Computed values

formula	symmetry	system	measured	method	result
Sr2ZrRuO6	P4/mmm	-	-	PBEsol	N(E) within ~0.2 eV of EF 0.268 states/eV per atom; spin polarization near the Fermi level -47.02 %; maximum local spin moment 1.376 Bohr magnetons
rhombohedral Ga₂NTe	R3̄m, No. 166	-	-	PBE	N(E) within ~0.2 eV of EF 0.395 states/eV per atom; avg. Fermi velocity vF 7.499 10⁵ m/s
rock-salt ZrN	Fm3̄m, No. 225	-	shear modulus 160 GPa, Young's modulus 510 GPa (fcc), C11 471 GPa (295 K, neutron scattering), C12 88 GPa (295 K, neutron scattering)	r²SCAN	N(E) within ~0.2 eV of EF 0.324 states/eV per atom; avg. Fermi velocity vF 10.46 10⁵ m/s; Voigt–Reuss–Hill shear modulus 160.8 GPa; Young's modulus (Voigt–Reuss–Hill average) 401.0 GPa; second-order elastic constant C11 562.3 GPa; second-order elastic constant C12 115.3 GPa
tetragonal HfTiCN	P4/mmm, No. 123	under biaxial strain of -1% in the (001) plane	-	PBEsol	N(E) within ~0.2 eV of EF 0.307 states/eV per atom; avg. Fermi velocity vF 6.488 10⁵ m/s